First-principles data

According to PET-OMat-S (machine-learned potential), a Cr(Cu) center in L21 TiCu2Al (sublattice concentration 1/16) has a substitutional energy of 0.68 eV.
As measured, Ba2SiO4 (Pnma) has a volume of 15.84 Å³/atom (diffraction). At the r2SCAN level, beta-K2SO4-type Ba2SiO4 shows a cell volume per atom of 16.0 Å3/atom.
At the PBEsol+D3 level, a neutral V(Sr) center (site 3 of 3) in Sr6Sn2O (space group P21/c) (supercell size: 36 atoms, reference: pure elements) (remark: doubtful: it includes the strain energy of another functional's geometry) shows a defect formation energy of 1.49 eV.
At the AM05 level, Pd2Ni3 (space group Pm) shows a magnetic moment per atom of 0.54 μ_B/atom.
According to PBEsol, TaPt(110) (space group P4/nmm) (11.8 Å thick film) has a mean density of states in a window of roughly ±0.2 eV centred on EF of 0.642 states/eV per atom.
At the WC level, NiSbAs(010) (space group Pmn21) (9.8 Å thick film) shows a mean density of states in a window of roughly ±0.2 eV centred on EF of 0.326 states/eV per atom.
At the r2SCAN level, a P(Te) center in FrRb3Te2 (space group P-4m2) (sublattice concentration 1/8) shows a theoretical largest spacing between adjacent energy levels near the Fermi level of 0.739 eV and a theoretical ε(lowest unoccupied) − ε(highest occupied) of 0.739 eV.
According to PET-OMat-S (machine-learned potential), a Mn(Ti) center (site 2 of 2) in Ti8GaC4 (space group C2/m) (sublattice concentration 1/16) has a substitutional energy of 1.29 eV.
At the LDA level, Pb3S2Se(100) (space group Immm) (10.5 Å thick film) (remark: doubtful: it includes the strain energy of another functional's geometry) shows an E_surf of 0.64 J m-2.
At the PET-OMat-S (machine-learned potential) level, Fe5CoPt4 (space group Pmmm) shows a GH of 93.32 GPa, a modulus of elasticity (Hill average) of 240.2 GPa, a VRH Poisson's ratio of 0.287, a longitudinal wave velocity of the polycrystalline aggregate of 4.645 km s⁻¹, a polycrystalline transverse sound velocity of 2.539 km s⁻¹ and a Debye temperature from elastic constants of 360.1 K.
At the SevenNet-0 (machine-learned potential) level, La2GdAl3F18 (space group Immm) shows a formation enthalpy of -3.80 eV per atom.
At the OFR2 level, a neutral Ge-on-As antisite (8-fold site) in Hf2GeAs3 (space group P-4m2) (24-atom cell, from the pure elements) (remark: doubtful: it includes the strain energy of another functional's geometry) shows a defect formation energy of 0.34 eV.